Simulation summary

Crystal & Symmetry & System & Functional & Remark & Result & experimental value \\
\hline
MnNi3Al4 & P4/mmm & Ge substituting for Al (8-fold site), 25% Ge & GGA-PBEsol & - & electronic density of states near the Fermi level (within about 0.4 eV) 0.497 states/eV per atom; degree of spin polarisation around EF -17.67 %; total spin magnetic moment of the cell 1.986 μ_B; highest spin magnetic moment among all atomic sites 2.010 μ_B & - \\
WTe2 & Pmn21 & sheet, 2 layers & DFT-LDA & - & work function φ 4.5 eV & WTe2 (Pmn21): work function = 4.9 eV ((001) face, laser ARPES) \\
BiCdPSn(11-20) slab & R3m & 4.5 Å thick layer & PET-MAD-S 1.6 (machine-learned potential) & - & surface formation energy 0.4 J m-2 & - \\
Ca2SeTe & R3m & point defect Br_Se, 25% Br-doped & LAK & doubtful & total spin magnetic moment of the cell 0.440 μ_B; highest spin magnetic moment among all atomic sites 0.015 μ_B & - \\
L12-ordered Fe3Pt(111) slab & - & 4.3 Å thick layer & GGA-PBE & - & work function φ 4.8 eV & - \\
CrGeTe2 & Pnnm & (100) surface, 6.8 Å film & DFT-LDA & doubtful & electronic density of states near the Fermi level (within about 0.2 eV) 0.205 states/eV per atom; degree of spin polarisation around EF 83.39 % & - \\
Hf3N5Ti2 & C2/m & point defect P_N (site 1 of 3), 1 of 15 replaced & GGA-PBE & - & lattice parameter a 10.55 angstrom; b-axis length 3.192 angstrom; lattice constant c 7.781 angstrom; mean dopant–neighbour distance over the 6 closest atoms 2.400 angstrom; relative variation of the volume per atom 3.733 % & - \\
C2CaCdO6 & R-3 & point defect Si_C, 1 of 8 replaced & GGA-PBEsol & - & lattice parameter a 5.035 angstrom; lattice constant c 16.45 angstrom; mean dopant–neighbour distance over the 3 closest atoms 1.575 angstrom; relative variation of the volume per atom 1.730 % & - \\
BaCd2P2 & P-3m1 & (10-11) surface, 3.4 Å film & r2SCAN meta-GGA & - & ionisation energy 4.0 eV & - \\
α-Si2W(001) slab & - & 3.9 Å thick layer & r2SCAN meta-GGA & - & electronic density of states near the Fermi level (within about 0.2 eV) 1.027 states/eV per atom & - \\
MoSe2 & - & freestanding sheet & r2SCAN meta-GGA & - & E_vac − E_CBM 4.0 eV & - \\
MoTe4W & Pmn21 & - & PBE+D3(BJ) & - & lattice parameter a 3.480 angstrom; b-axis length 6.293 angstrom; lattice constant c 13.43 angstrom; calculated density 8.922 g/cc; mean nearest-neighbour distance 2.738 angstrom; mean interlayer distance 6.715 angstrom & - \\
Pb2SSe3Sn2 & I4/mmm & - & GGA-PBEsol & - & volume 27 Å^3/atom & - \\
GeSb2SnTe5(010) slab & Cm & 12.2 Å thick layer & GGA-PBEsol & - & mean nearest-neighbour distance 2.829 angstrom; film thickness (nucleus to nucleus) 9.953 angstrom; shortest nearest-neighbor distance 2.766 angstrom & - \\
HfN2Zr & P-6m2 & - & GGA-PBE & doubtful: it includes the strain energy of another functional's geometry & formation energy per atom -1.7 eV atom⁻¹ & - \\
willemite-II N4Si3 & I-43d & point defect Ge_Si, 1 of 12 replaced & HSE06@PBE & - & calculated largest gap near EF 5.278 eV; calculated E_gap (HOMO-LUMO) 5.278 eV & undoped N4Si3 (amorphous): band gap = 5.0 eV (298 K) \\